In the lab, ScSi (Cmcm) shows a band gap of 0 eV (metallic, no gap). When scandium monosilicide [Pnma] is calculated with DFT (r2SCAN), the computed bandgap energy is 0.00 eV. When VW₃Mo₄ [Pmmm] is calculated with DFT (r2SCAN), the computed bandgap energy is 0.00 eV. When AgCuO₂ [P6₃/mmc] is calculated with hybrid DFT (HSE06), the computed bandgap energy is 1.12 eV. When BaSr5S6 [C2/m] is calculated with r²SCAN+rVV10, the computed bandgap energy is 2.76 eV. When NaNiF4 [P21/c] is calculated with hybrid DFT (HSE06), the computed bandgap energy is 3.24 eV. We ran hybrid DFT (HSE06) on SrGeF₄ [P4/nmm] and found that its computed bandgap energy is 5.32 eV. We ran hybrid DFT (HSE06) on PbPtH₂F₈ [C2/m] and found that its computed bandgap energy is 4.07 eV. When Mn₃(P₂O₇)₂ [P1] is calculated with hybrid DFT (HSE06), the computed bandgap energy is 1.46 eV. We ran DFT (r2SCAN) on CeDyHo₂N₄ [P2/m] (remark: 4f levels left out) and found that its computed bandgap energy is 0.00 eV. We ran hybrid DFT (HSE06) on NH₄Fe(HAsO₄)₂ [P1̄] and found that its computed bandgap energy is 3.73 eV. When RbBaPdF₆ [Imma] is calculated with hybrid DFT (HSE06), the computed bandgap energy is 3.26 eV. In the lab, BaHgSnS4 (Ama2) shows a band gap of 2.77 eV (powder). When BaHgSnS₄ [Ama2] is calculated with hybrid DFT (HSE06), the computed bandgap energy is 2.92 eV. We ran hybrid DFT (HSE06) on ordered K₂CdSn₀.₅Ge₀.₅ [Amm2] and found that its computed bandgap energy is 0.33 eV. We ran hybrid DFT (HSE06) on Eu₂GdUO₆ [Fm3̄m] and found that its computed bandgap energy is 3.00 eV. When ZrCoRuAl [F4̄3m] is calculated with hybrid DFT (HSE06), the computed bandgap energy is 0.45 eV. When Sc₆Se₅S [C2/m] is calculated with hybrid DFT (HSE06), the computed bandgap energy is 0.00 eV. We ran hybrid DFT (HSE06) on Rb₂Pu₂O₇ [Imma] and found that its computed bandgap energy is 2.24 eV. We ran DFT (r2SCAN) on AcGeSbO6 [P-31c] and found that its computed bandgap energy is 4.14 eV. We ran hybrid DFT (HSE06) on Na7O2Br3 [I4/mmm] and found that its computed bandgap energy is 3.41 eV. When Ti5Ta4Nb2 [P-1] is calculated with DFT (r2SCAN), the computed bandgap energy is 0.00 eV. When Ru₇IrO₁₆ [Immm] is calculated with hybrid DFT (HSE06), the computed bandgap energy is 0.44 eV. When FeZnSb₆ [C2/m] is calculated with hybrid DFT (HSE06), the computed bandgap energy is 0.00 eV. We ran hybrid DFT (HSE06) on Y6Si2Se3S [C2/m] and found that its computed bandgap energy is 0.00 eV. We ran hybrid DFT (HSE06) on BaCu2Te2 [I4/mmm] and found that its computed bandgap energy is 0.76 eV. When RbHoO2 [R-3m] is calculated with hybrid DFT (HSE06) (remark: 4f levels left out), the computed bandgap energy is 5.10 eV. When Sr₂CdZrS₅ [Cmc2₁] is calculated with hybrid DFT (HSE06), the computed bandgap energy is 1.96 eV. We ran hybrid DFT (HSE06) on SrFeF₅ [P2₁/c] and found that its computed bandgap energy is 5.10 eV. When indium bismuthide [Immm] is calculated with hybrid DFT (HSE06), the computed bandgap energy is 0.00 eV. When Sc2CoNiGa10 [P4/mmm] is calculated with DFT (r2SCAN), the computed bandgap energy is 0.00 eV. We ran hybrid DFT (HSE06) on KBa₂Os₃O₁₂ [R3̄m] and found that its computed bandgap energy is 0.00 eV. We ran hybrid DFT (HSE06) on Rb3Mn2Br8 [R-3m] and found that its computed bandgap energy is 0.00 eV. We ran DFT (r2SCAN) on Sc₇Au₂Te₂ [Imm2] and found that its computed bandgap energy is 0.00 eV.